compound  space group  system  theory  remark  heat of formation [eV/atom]  expt.
AlNbO₇Sc₂  C2/m  C2/m chemical order, 100% hetero-pairs  AM05  doubtful: it includes the strain energy of another functional's geometry  -3.08  -
Ca3LaTe4  Cmmm  -  r2SCAN meta-GGA  -  -1.87  -
eta-Cu₂In  P6₃/mmc  -  RPA@r²SCAN  -  0.00  formation enthalpy = -24 kJ/mol (η)
C₃Ge₂  Imma  -  PET-OMAD-S (machine-learned potential)  doubtful: it includes the strain energy of another functional's geometry  0.57  -
GaMnV  I4mm  -  RPA@PBEsol  doubtful: it includes the strain energy of another functional's geometry  -0.24  -
C₁₀H₂₄N₂O₄  C2/m  -  HSE06+D3(BJ)  doubtful: it includes the strain energy of another functional's geometry  -0.44  -
Y2OS2  P4/nmm  -  r²SCAN+D3(BJ)  -  -2.95  -
Ca3IrO6  Fm-3m  -  TPSS  doubtful: it includes the strain energy of another functional's geometry  -1.96  -
In₂OTi₆  P3̄m1  P3̄m1 starting geometry  SCAN  doubtful: it includes the strain energy of another functional's geometry  -0.89  -
In₂Ni₃  P3̄m1  -  TM  -  -0.02  -
MgCo2Ge  P4/mmm  -  MACE-MPA-0 (machine-learned potential)  -  -0.11  -
S₄Se₂Ta₂W  P3m1  -  MACE-MPA-0 (machine-learned potential)  doubtful: it includes the strain energy of another functional's geometry  -0.88  -
ordered Mg₀.₅Hg₀.₅SnSe₂  Imma  Imma chemical order, 46% hetero-pairs  PET-OMat-S (machine-learned potential)  -  -0.51  -
In₃Pt₄Sn  I4/mmm  -  HSE06 hybrid DFT  -  -0.51  -
Ir7Ge2Si2  P3m1  -  r²SCAN+rVV10  doubtful: it includes the strain energy of another functional's geometry  -0.14  -
IrLiMnO₆  P3̄1m  -  vdW-DF2  doubtful: it includes the strain energy of another functional's geometry  -1.46  -
Zr4Pd3Au  Pm  -  MS-PBEl  doubtful: it includes the strain energy of another functional's geometry  -0.71  -
Hg₂LaNaP₂  P3̄m1  -  r2SCAN meta-GGA  -  -0.47  -
ordered HgS₀.₅Se₀.₂₅Te₀.₂₅  I4̄2m  -  PET-MAD-S 1.6 (machine-learned potential)  -  -0.21  -
ZrTa2SiC4  R3m  -  DFT (PBEsol)  -  -0.38  -
SnCN2  R-3m  -  WC  -  0.13  -
Bi₃S₃Se₂  I4/mmm  -  r²SCAN+D3(BJ)  doubtful: this method may have relaxed the cell to another structure than the given one  -0.13  -
Sb₄Se₇Si  P3̄m1  -  rev-vdW-DF2  -  -0.22  -
AgPd₂Zn  Fm3̄m  initial space group: Fm-3m  DFT-LDA  -  -0.30  -
BrIrTe  Pmmn  -  r²SCAN+D3(BJ)  -  -0.40  -
cadmium selenide  Cmcm  -  PET-OMAD-S (machine-learned potential)  doubtful: it includes the strain energy of another functional's geometry  -0.37  CdSe (P63mc): formation enthalpy = -144 kJ/mol (at 298 K, from vapour pressures and emf measurements)
Al₄Cu₂NbW  C2  -  r2SCAN meta-GGA  -  -0.11  -
strontium copper tungstate  C2/m  -  DFT (PBEsol)  -  -2.34  -
AgCd₂GaO₄  Ama2  -  r2SCAN meta-GGA  -  -1.22  -
Au2HgSnS2Te2  Fmm2  -  DFT (PBEsol)  -  -0.06  -
Ac₂HfN₂Te₂  I4/mmm  -  revTPSS  -  -1.65  -
ordered Mo₀.₅W₀.₅Ir₂Al  P4/mmm  -  TM  doubtful: it includes the strain energy of another functional's geometry  -0.61  -